First-principles data

When orthorhombic GeS (Pnma) is calculated with rev-vdW-DF2, the lattice constant a is 10.56 Å, the lattice constant b is 3.687 Å, the lattice constant c is 4.266 Å, the density is 4.187 g/cm³, the mean distance to the nearest neighbour is 2.460 Å and the mean spacing of the layers is 5.279 Å. As measured, it has a = 10.494, b = 3.642, c = 4.305 Å (orthorhombic layered, single crystal, 300 K, single-crystal XRD, on the paper's own axes) and a density of 4.24 g/cm³ (orthorhombic, single crystal, calculated from X-ray cell).
When S substituting for N (site 5 of 8) in SnGe4SiN8 (Pm) (6.25% S) is calculated with r2SCAN, the lattice constant a is 8.266 Å, the lattice constant b is 3.159 Å, the lattice constant c is 8.281 Å, the mean distance from the doped site to its 3 nearest neighbours is 2.323 Å and the change in volume per atom is 5.059 %.
We ran PBEsol on substitutional Zn on the Al site (Zn_Al) (site 1 of 4) in ZrHfAl4C5 (R3m) (on 1 of 12 sublattice sites) and found that its lattice constant a is 3.320 Å, its lattice constant c is 40.98 Å, its mean distance from the doped site to its 4 nearest neighbours is 2.072 Å and its change in volume per atom is 0.499 %.
When substitutional S on the N site (S_N) (site 3 of 3) in TiZrHfN3 (C2) (on 1 of 15 sublattice sites) is calculated with r2SCAN, the lattice constant a is 5.528 Å, the lattice constant b is 9.597 Å, the lattice constant c is 3.185 Å, the mean distance from the doped site to its 6 nearest neighbours is 2.461 Å and the change in volume per atom is 3.449 %.